Calculated properties

## Hf6MgY2O16 [R-3]
r2SCAN results
formation energy: -3.72 eV atom⁻¹

## Fe3Mn4ZnN8 [P-4m2]
r2SCAN results
formation energy: -0.30 eV atom⁻¹

## InAuNb9 [I4mm]
r2SCAN results
formation energy: -0.04 eV atom⁻¹

## CdTlAsSe3 [Pmn21]
r2SCAN+rVV10 results
formation energy: -0.40 eV atom⁻¹

## CaCl2-type PtO2
r2SCAN results
formation energy: -0.62 eV atom⁻¹
experimental value: PtO2 (phase not stated): formation enthalpy = -134 kJ/mol (298 K)

## Mg3Li2Rb2H2F8 [I4/mmm]
r2SCAN+rVV10 results
formation energy: -2.89 eV atom⁻¹

## CoYGe2 [Cmcm]
r2SCAN results
formation energy: -0.61 eV atom⁻¹

## Ca2V2O7 [P-1]
r2SCAN results
formation energy: -3.02 eV atom⁻¹
experimental value: formation enthalpy = -2.905 eV/atom (298 K, Kubaschewski's thermochemical tables)

## Ni3InGa2 [P6/mmm]
r2SCAN results
formation energy: -0.34 eV atom⁻¹

## HgAgPd2 [I4/mmm]
r2SCAN results
formation energy: -0.19 eV atom⁻¹

## InNaP2 [P-421m]
r2SCAN+rVV10 results
formation energy: -0.38 eV atom⁻¹

## Bi4Se3S3 [Pmc21]
r2SCAN+rVV10 results
formation energy: -0.43 eV atom⁻¹

## Cd3Ag6Sb4Se9S3 [R3]
r2SCAN results
formation energy: -0.29 eV atom⁻¹

## GaS [C2/m]
HSE06+D3 results
formation energy: -0.73 eV atom⁻¹
experimental value: GaS (P63/mmc): formation enthalpy = -210 kJ/mol (298 K, thermochemical tables)

## ordered Cd0.5Zn0.5O [Pmn21]
r2SCAN results
formation energy: -1.39 eV atom⁻¹

## Cu3BiPb2O7 [Pmmm]
r2SCAN results
formation energy: -0.87 eV atom⁻¹